Computed values

PBEsol predicts that CoPt2Ni (space group Cmmm) (remark: not the ground state) has an electronic DOS in a window of about ±0.4 eV centered on the Fermi energy of 1.562 states/eV per atom and a largest atomic spin magnetic moment of 1.802 μB.

r²SCAN gives face-centered cubic gold a volume of 17.8 Å3/atom. When it is measured, the volume is 16.88 Å³/atom (293 K, diffraction).

PBE gives NiMn2S4 (space group Fd-3m) a net spin moment of 0.72 Bohr magnetons per atom.

PW91 gives a two-dimensional structure of ScInNb2S4Se4 a calculated band-gap energy of 0.00 eV.

PBEsol predicts that Na2PdGeO4 (space group P-3m1) has an electronic DOS in a window of about ±0.2 eV centered on the Fermi energy of 0.552 states/eV per atom.

MACE-MPA-0 (machine-learned potential) gives LaRu3Si2 (space group P6/mmm) ((0001) in-plane biaxial strain of -1.6%) a volume of 16.8 Å3/atom. In experiments on unstrained LaRu3Si2 (P63/m), the volume is 16.55 Å³/atom (diffraction).

PBEsol predicts that W2Mo5 (space group C2/m) (under uniaxial strain of -1.5% in the [001] direction) has a lattice parameter along the a axis of 9.465 Å, a cell length b of 4.455 Å, a c-axis lattice parameter of 5.126 Å, a crystal density of 13.08 g/cm^3, a mean nearest-neighbour distance of 2.685 Å and a shortest Mo–neighbor distance in the first coordination shell of 2.683 Å.

PBEsol predicts that FePtMn2 (space group F-43m) has an electronic DOS in a window of about ±0.2 eV centered on the Fermi energy of 1.203 states/eV per atom, a ⟨v_F⟩ of 1.888 10⁵ m/s, a spin polarization near the Fermi level of 30.82 % and a largest atomic spin magnetic moment of 2.800 μB.

PBE predicts that vacancy-ordered double perovskite potassium hexabromostannate (space group Fm-3m) ((110) in-plane biaxial strain of -1.5%) has a frequency of the lowest Γ-point optical mode (negative values denote imaginary frequencies) of -32.89 1/cm.

r²SCAN predicts that CdZn2O3 (space group P63mc) has a calculated min. direct gap of 0.545 eV.

PBE+D3(BJ) gives H2CdO2 (space group P-3m1) a frequency of the lowest Γ-point optical mode (negative values denote imaginary frequencies) of 231.8 1/cm, an orientationally averaged electronic relative permittivity ε_r,∞ of 3.532, a direction-averaged n(0) of 1.879 and an extraordinary minus ordinary refractive index of -0.206. Experimentally, it has a refractive index of 1.7 (at 589 nm, along c).

PBEsol gives ordered NaCl0.8Br0.2 (space group I4/mmm) a c33 of 52.46 GPa and a c44 of 11.33 GPa.

PET-MAD-S 1.6 (machine-learned potential) predicts that CuTlO2 (space group P63/mmc) has a volume of 15.3 Å3/atom.

r2SCAN+D3(BJ) predicts that W2Mo2S5Se3 (space group P3m1) (+3.6% biaxial strain in the (0001) plane, other dimensions held) has a mean nearest-neighbour distance of 2.464 Å, a shortest S–neighbor distance in the first coordination shell of 2.433 Å and a distance from sulfur to the furthest atom in its first coordination sphere of 2.445 Å.

rVV10 gives TiPtSe4 (space group P2/m) a volume of 22.6 Å3/atom.

LDA predicts that GeGa2Te4 (space group R-3m) ((0001) in-plane biaxial strain of +2.4%) has a volume of 26.0 Å3/atom.